## Re8CrFeSi6 in I-42m, no. 121
DFT (r2SCAN) results
volume: 13.2 Å³/atom

## Hf2ZrNi3PdAs4 in Cm
r2SCAN+rVV10 results
volume: 17.7 Å³/atom

## beta-Hf
WC results
volume: 21.5 Å³/atom
experiment: Hf (P63/mmc): volume 22.38 Å³/atom (diffraction)

## Sr2PtIn6 in P-3m1, no. 164
PET-OMAD-S (machine-learned potential) results
volume: 25.2 Å³/atom

## Ca2PdAuAl2Ge2 in Pm, no. 6
PET-MAD-S 1.6 (machine-learned potential) results
volume: 21.2 Å³/atom

## KBa2BiO in C2/m, no. 12
hybrid DFT (HSE06) results
volume: 31.4 Å³/atom

## B4As3P in P-43m, no. 215
GFN1-xTB (tight binding) results
volume: 12.8 Å³/atom

## Sc2GeSe in P4/mmm, no. 123
TPSS results
volume: 20.6 Å³/atom

## Y2FeIrGa4 in Amm2, no. 38
DFT (PBEsol) results
remark: not the ground state
volume: 17.4 Å³/atom

## Li3Ta2NbCo3Al3 in Imm2, no. 44
DFT (r2SCAN) results
volume: 12.9 Å³/atom

## Zn6S5Se in C2, no. 5
Stillinger-Weber (force field) results
volume: 20.5 Å³/atom

## HfRhZn2 in Cmm2, no. 35
HSE12 results
volume: 16.1 Å³/atom